Computed values

Within PBE, MgCa2Ge2 [No. 127] is found to have a volume of 24.4 A^3/atom.

Tl3Cl5 [No. 111] was studied in r2SCAN+rVV10, where its volume equals 37.0 A^3/atom.

Within r2SCAN, IrNiEu [No. 91] is found to have a volume of 17.0 A^3/atom.

Experimentally, Ni2USi2 (I4/mmm) has a volume of 15.01 Å³/atom (diffraction). Ni2USi2 [No. 139] was studied in r2SCAN, where its volume equals 14.9 A^3/atom.

TiMgBaO4 [No. 82] was studied in r2SCAN, where its volume equals 16.9 A^3/atom.

BiMn2Sr2As3 [No. 59] was studied in r2SCAN, where its volume equals 25.0 A^3/atom.

Within r2SCAN, FeSeS [No. 14] (spin polarisation off) is found to have a volume of 14.7 A^3/atom.

Within r2SCAN, MgB2C2 [No. 58] is found to have a volume of 9.2 A^3/atom.

Co2FeSc [No. 225] was studied in r2SCAN, where its volume equals 13.3 A^3/atom.

Os2LaSi2 [No. 139] (spin polarisation off) was studied in r2SCAN, where its volume equals 18.0 A^3/atom.

Within r2SCAN+U, Fe2Tl4Cs3F11 [No. 139] is found to have a volume of 20.1 A^3/atom.

Within r2SCAN, VOsBiNa3O8 [No. 1] is found to have a volume of 14.2 A^3/atom.

NiCo3Mg2 [No. 63] was studied in r2SCAN, where its volume equals 13.1 A^3/atom.

Within r2SCAN, IrCrScO6 [No. 163] is found to have a volume of 10.9 A^3/atom.

Ca2LaO2(AsO4) [Cmc21] was studied in r2SCAN, where its volume equals 14.7 A^3/atom.

PdHgCs2F6 [No. 225] was studied in r2SCAN, where its volume equals 18.0 A^3/atom.

ScLaSe3 [No. 62] was studied in HSE06, where its volume equals 25.8 A^3/atom.

Within r2SCAN, Fe2Tl7O2Cl8 [No. 71] is found to have a volume of 24.1 A^3/atom.

In experiments on Eu2SiS4 (P21/m), the volume is 23.93 Å³/atom (100 K, diffraction). Eu2SiS4 [No. 11] was studied in r2SCAN, where its volume equals 24.2 A^3/atom.

In experiments on CuCl2 (C2/m), the volume is 21.92 Å³/atom (diffraction). CuCl2 [No. 29] was studied in r2SCAN+rVV10, where its volume equals 20.5 A^3/atom.

Within LDA, SnMgF6 [No. 225] is found to have a volume of 14.8 A^3/atom.

Mn3Li2O6 [No. 12] was studied in r2SCAN, where its volume equals 9.8 A^3/atom.

AlCoCa2O5 [No. 46] was studied in r2SCAN+U, where its volume equals 11.7 A^3/atom.

Measurements on Cu8Rb3Se6 (C2/m) find a volume of 21.53 Å³/atom (diffraction). Within r2SCAN, Cu8Rb3Se6 [No. 12] is found to have a volume of 21.2 A^3/atom.

Within r2SCAN+rVV10, Pt2SrSb2 [No. 129] is found to have a volume of 23.1 A^3/atom.

As measured, Sb2S3 (Pnma) has a volume of 24.16 Å³/atom (diffraction). Within r2SCAN+rVV10, Sb2S3 [No. 8] is found to have a volume of 26.3 A^3/atom.

RhAsTe [No. 29] was studied in r2SCAN+rVV10, where its volume equals 19.7 A^3/atom.

Fe3ReB2 [No. 191] was studied in PBE, where its volume equals 9.6 A^3/atom.

Within PBE, Heusler InPd2Lu is found to have a volume of 19.0 A^3/atom.

Na2MgSi [P63/mmc] was studied in r2SCAN, where its volume equals 23.4 A^3/atom.

Within r2SCAN, Mg4PbBi [P4/mmm] is found to have a volume of 28.0 A^3/atom.

Within r2SCAN+D4, As4S4·2H2O [No. 1] is found to have a volume of 18.7 A^3/atom.